| Compound | Symmetry | Case | Theory | Volume [Å^3/atom] | measured |
|---|---|---|---|---|---|
| OSb$_{2}$Se$_{2}$ | #12 | - | r²SCAN+rVV10 | 24.0 | - |
| AcNiZn2 | Cmcm | - | r²SCAN | 20.0 | - |
| calcite-type BaCO$_{3}$ | - | - | r²SCAN | 17.1 | BaCO3 (Pnma): volume = 15.23 Å³/atom (diffraction) |
| rock-salt MgTe | - | - | r²SCAN | 26.3 | MgTe (P63mc): volume = 32.42 Å³/atom (diffraction) |
| SrB4O6F2 | P-1 | - | r²SCAN | 12.2 | - |
| Dy5Pb3N | P63/mcm | - | r²SCAN+rVV10 | 24.7 | - |
| CoGaY | #62 | treated as non-magnetic | r²SCAN | 17.4 | - |
| DyMn6Sn6 | P6/mmm | - | r²SCAN | 19.3 | - |
| MgRu$_{2}$Sc$_{3}$ | #123 | - | r²SCAN | 18.9 | - |
| MgRhTi | #129 | - | r²SCAN | 16.2 | - |
| F$_{2}$Ga$_{2}$O$_{5}$Ra$_{3}$ | #139 | - | r²SCAN | 15.6 | - |
| MoSi2-type Ti2Zn | I4/mmm | - | r²SCAN | 16.1 | - |
| Co$_{2}$Sc | #227 | - | r²SCAN | 13.7 | volume = 13.63 Å³/atom (diffraction) |
| B2 CsI | - | - | r²SCAN | 49.0 | volume = 47.62 Å³/atom (diffraction) |
| GdInO3 | P63cm | - | r²SCAN | 14.4 | volume = 14.27 Å³/atom (273 K, diffraction) |
| CsSc(SeO4)2 | P-3 | - | r²SCAN+rVV10 | 17.0 | - |
| BaO$_{4}$Sc$_{2}$ | #15 | - | r²SCAN | 14.0 | volume = 14.01 Å³/atom (diffraction) |
| orthorhombic Ca$_{2}$Ge | - | - | r²SCAN | 27.8 | Ca2Ge (P63mc): volume = 31.39 Å³/atom (diffraction) |
| BBiO$_{3}$ | #14 | - | r²SCAN | 13.1 | volume = 13.07 Å³/atom (diffraction) |
| wurtzite AlN | P63mc | - | r²SCAN | 10.4 | volume = 10.43 Å³/atom (diffraction) |
| pyrochlore Y2Ti2O7 | Fd-3m | - | r²SCAN | 11.7 | volume = 11.70 Å³/atom (293 K, diffraction) |
| MgNi$_{2}$O$_{3}$ | #139 | - | r²SCAN | 9.1 | - |
| AlMn$_{2}$Si | #139 | - | r²SCAN | 12.9 | - |
| BaIn6 | Cmmm | - | r²SCAN | 29.8 | - |